| Crystal | Space group | System | Theory | Remark | Result | lab value |
|---|---|---|---|---|---|---|
| BeTiB | #194 | - | r2SCAN | - | net magnetization 0.0 μB/atom | - |
| La4YON4 | C2/m | (31-2) surface | r²SCAN+rVV10 | - | γ$_{surf}$ 1.0 J/m^2 | - |
| Bi$_{7}$Li$_{6}$Te$_{14}$ | #148 | - | r²SCAN+rVV10 | - | D$_{calc}$ 6.75 g/cm^3; signed distance to the hull of all other phases (positive above) 24 meV atom⁻¹; crystal binding energy relative to isolated atoms 2.86 eV/atom; N(E$_{F}$) 0.36 per eV per atom | - |
| GaMg$_{2}$AgSe$_{4}$ | #121 | - | r²SCAN+rVV10 | - | D$_{calc}$ 4.45 g/cm^3; signed distance to the hull of all other phases (positive above) 17 meV atom⁻¹; crystal binding energy relative to isolated atoms 3.56 eV/atom | - |
| Sr2Ga3Ge | Fmmm | (110) surface | r2SCAN | - | γ$_{surf}$ 0.9 J/m^2 | - |
| In$_{3}$Te$_{2}$ | #164 | - | r²SCAN+rVV10 | - | mean atomic volume 31 Å^3/atom | - |
| KNaB2Te2O10 | Pna21 | - | r2SCAN | - | formation energy from the elements -1.8 eV/atom | - |
| (CH$_{4}$)$_{8}$(CS$_{2}$) | #1 | - | r²SCAN+rVV10 | - | mean atomic volume 10 Å^3/atom | - |
| Sn$_{4}$Ni$_{5}$Zr$_{4}$ | #215 | - | r2SCAN | - | elastic shear modulus 71 GPa; modulus of elasticity in tension 182 GPa | - |
| CoZr$_{3}$Si$_{3}$ | #12 | - | r2SCAN | - | formation energy from the elements -0.9 eV/atom | - |
| AlCu$_{2}$Si$_{2}$As$_{3}$Se$_{2}$ | #44 | hydrogen interstitial | a hydrogen-like model (on r²SCAN's band mass) | a hydrogen-like estimate | acceptor CTL w.r.t. VBM 0.04 eV; min(E$_{T}$ − E$_{V}$, E$_{C}$ − E$_{T}$) for the deepest defect level 0.04 eV | - |
| Th$_{3}$Ca$_{2}$Ge$_{3}$C | #193 | (11$\bar{2}$2) slab | r2SCAN | - | γ$_{surf}$ 1.1 J/m^2 | - |
| TaCsO$_{3}$ | #14 | - | r²SCAN+rVV10 | - | net magnetization 0.0 μB/atom | - |
| Sc2GaAlTe6 | Cm | - | r2SCAN | - | mean atomic volume 31 Å^3/atom | - |
| InSmSrSeS$_{3}$ | #62 | - | r²SCAN+rVV10 | 4f moments left out | net magnetization 0.0 μB/atom | - |
| AcSi | #63 | (010) slab | r2SCAN | on (010), next to Ac | final-state energy for H$_{2}$ dissociation onto adjacent sites (r2SCAN) -0.84 eV | - |
| λ-Ta$_{2}$O$_{5}$ | - | - | r2SCAN | - | mean atomic volume 12 Å^3/atom | Ta2O5 (Pmmm): volume = 12.73 Å³/atom (diffraction) |
| ScTi2Si6 | Cmcm | (010) surface | the study of adsorption in HSE06 (starting from r²SCAN's structures) | - | adsorption energy E$_{ads}$ of Cl at the HSE06 level -1.06 eV; HSE06 adsorption energy of OH -0.57 eV; HSE06 adsorption energy of Cl relative to that of OH -0.49 eV | - |
| RuBaO$_{3}$ | #194 | no spin | r2SCAN | - | mean atomic volume 14 Å^3/atom | RuBaO3 (R-3m): volume = 13.78 Å³/atom (diffraction) |
| ScNi3Cu2 | Cmmm | (041) surface, no spin | r2SCAN | - | γ$_{surf}$ 2.0 J/m^2 | - |
| SiSe$_{2}$ | #72 | - | HSE06+D3 | - | theoretical minimum direct band gap 2.86 eV; D$_{calc}$ 3.92 g/cm^3; signed distance to the hull of all other phases (positive above) 20 meV atom⁻¹ | density = 3.65 g/cm³ |
| Ti$_{13}$Sc$_{3}$C$_{8}$ | #166 | - | r2SCAN | - | elastic shear modulus 78 GPa; modulus of elasticity in tension 196 GPa | - |
| MgCO$_{3}$ | #155 | - | HSE06 | - | theoretical bandgap 7.1 eV | - |
| TiZr$_{4}$Ge$_{3}$ | #140 | (101) slab | r2SCAN | - | work function φ 3.6 eV | - |
| Ti$_{6}$ZrScN$_{8}$ | #225 | - | r2SCAN | - | formation energy from the elements -1.9 eV/atom | - |
| Sr5Ge2Te2 | Cmce | - | r²SCAN+rVV10 | - | D$_{calc}$ 4.74 g/cm^3; signed distance to the hull of all other phases (positive above) -23 meV atom⁻¹; crystal binding energy relative to isolated atoms 3.85 eV/atom | - |
| orthorhombic Bi$_{2}$S$_{3}$ | - | - | vdW-DF-cx | - | D$_{calc}$ 7.02 g/cm^3; signed distance to the hull of all other phases (positive above) -70 meV atom⁻¹ | density = 6.57 g/cm³ (bismuthinite, average for natural mineral samples) |
| Mg$_{3}$N$_{2}$ | #206 | - | DD-r²SCANH | - | theoretical bandgap 3.5 eV | band gap = 2.8 eV (anti-bixbyite) |
| MgZn2O3 | P63mc | (10-10) surface | r2SCAN | on (10−10), nearest to O and Zn | activation barrier E$_{a}$ for dissociative adsorption of H$_{2}$(g) calculated with the r2SCAN functional 0.05 eV; H$_{2}$ dissociation barrier relative to the adsorbed molecule at the r2SCAN level 0.28 eV; E$_{TS}$(H$_{2}$ dissociation, r²SCAN) 0.05 eV | - |
| Ag31(TeI)(SO4)8Te7 | P1 | - | r²SCANh | - | net magnetization 0.0 μB/atom | - |
| In2V3Cl8 | P63mc | - | r²SCAN+rVV10 | - | elastic shear modulus 8 GPa; modulus of elasticity in tension 21 GPa | - |
| ScK$_{3}$Br$_{6}$ | #148 | - | r²SCAN+rVV10 | - | bulk modulus K 17 GPa | - |